gold monoselenide (C2/m, #12); rVV10; a-axis length 8.157 Å; b-axis lattice constant 3.798 Å; unit cell dimension c 6.609 Å; unit cell parameter beta 107.23 deg [observed: a = 8.363 Å (powder X-ray diffraction, on the paper's own axes)]
MgZn2-type ScOs2; r²SCAN+rVV10; cohesive energy E_coh 7.53 eV/atom
Tl2Cu2SnS4 (Ibam, #72); BLYP; a-axis length 5.534 Å; b-axis lattice constant 12.009 Å; unit cell dimension c 14.156 Å [observed: a = 5.379, b = 11.268, c = 13.413 Å (175 K, diffraction, on the paper's own axes)]
B1 lead monosulfide; HSE06; TO phonon frequency at Γ 37.9 1/cm [observed: zone-centre TO phonon 67 cm⁻¹ (NaCl type, 77 K)]
MnNi (P4/mmm); vdW-DF2; formation energy from the elements -0.17 eV/atom
Cu3CdTi4O12 (Im-3, #204); r²SCANh; computed band gap 2.59 eV
B2 ScRh; r²SCAN+D3; mean atomic volume 16.3 Å^3/atom [observed: volume 16.45 Å³/atom (diffraction)]
BaCuB2O5 (C2, #5); PBE; formation energy from the elements -2.20 eV/atom
Bi3(TeO6)(BO3) (P6_3, #173), on the r2SCAN structure; B3LYP; computed smallest direct gap 4.56 eV
chalcopyrite copper iron disulfide; OFR2 (remark: in its own antiferromagnetic order); magnetization M 0.00 μB/atom
columbite-type magnesium metaniobate; LDA; a-axis length 14.078 Å; b-axis lattice constant 5.632 Å; unit cell dimension c 4.973 Å [observed: a = 14.188, b = 5.7, c = 5.033 Å (diffraction, on the paper's own axes)]
platinum (Fm-3m, #225); PBE; v_L 3.91 km/s; transverse elastic wave velocity 1.58 km/s; θ_D 212 K [observed: longitudinal speed of sound 4.15 km/s, transverse speed of sound 1690 m/s, or 1.69 km/s (fcc), Debye temperature 226 K (from elastic constants, derived from measured sound speeds)]
disilver tungstate (Pnn2, #34), on the r2SCAN structure; r²SCANh; computed band gap 2.67 eV [observed: optical gap 3.22 eV (at an unstated temperature, on a commercial sample)]
BiSbTeSe2 (R3m, #160), on the r2SCAN+D4 structure; r2SCAN; electronic part of the relative permittivity (ε_el) 20.3 [observed: BiSbTeSe2 (alloy, R-3m): electronic permittivity 35 (in the basal plane, infrared reflectance and interference fringes)]
A15 V3Ge (Pm-3n, #223); PBE; elastic constant C33 246 GPa; elastic constant C44 49.9 GPa; elastic constant C66 49.9 GPa [observed: C44 69.55 GPa (A15, single crystal, 298 K)]
stibnite diantimony trisulfide (Pnma, #62); HSE06; static ε_r 68.0 [observed: static permittivity 180 (along c)]
marcasite-type ruthenium diarsenide; PBE0; formation energy from the elements -0.61 eV/atom
rhombohedral tetraboron carbide; revPBE; elastic constant C33 513 GPa; elastic constant C44 143 GPa; elastic constant C66 190 GPa
C15 Laves phase CeIr2; vdW-DF3-opt2; magnetization M 0.00 μB/atom
antifluorite dipotassium selenide (Fm-3m, #225); revPBE; a-axis length 7.886 Å [observed: a = 7.691 Å (fluorite or antifluorite)]
pyrophanite (MnTiO3) (R-3); PBE (remark: the highest polar mode's); TO phonon frequency at Γ 625 1/cm
powellite (calcium molybdenum oxide); rVV10; formation energy from the elements -2.76 eV/atom [observed: formation enthalpy -1546.8 kJ/mol (298 K)]
B2 ScCu; LDA; mean atomic volume 15.9 Å^3/atom [observed: volume 17.26 Å³/atom (diffraction)]
greenockite (cadmium monosulfide), on the r2SCAN+rVV10 structure; r²SCANh; computed band gap 2.25 eV [observed: band gap 2.4 eV (295 K)]
dhcp lanthanum metal; B3LYP; a-axis length 3.877 Å; unit cell dimension c 12.492 Å [observed: a = 3.774, c = 12.17 Å (four-layer hexagonal close-packed cell)]
TbN (Fm-3m); r2SCAN; elastic constant C33 351 GPa; elastic constant C44 126 GPa; elastic constant C66 126 GPa
312 MAX phase Ti3GeC2; r²SCAN-L; mean atomic volume 12.3 Å^3/atom
potassium iodide (Fm-3m, #225); HSE06; TO phonon frequency at Γ 90.6 1/cm [observed: zone-centre TO phonon 101 cm⁻¹ (cubic)]
LBO (LiB3O5) (Pna21); vdW-DF3-opt2; mean atomic volume 8.9 Å^3/atom [observed: volume 8.98 Å³/atom (123 K, diffraction)]
YbP (Fm-3m); rVV10; formation energy from the elements -1.23 eV/atom
cubic gallium monophosphide; r2SCAN; elastic constant C33 142 GPa; elastic constant C44 73.2 GPa; elastic constant C66 73.2 GPa [observed: C44 70.5 GPa (cubic, single crystal)]
Ba4Ag3Ge20 (Pm-3n); r²SCAN0; mean atomic volume 23.5 Å^3/atom [observed: volume 23.59 Å³/atom (diffraction)]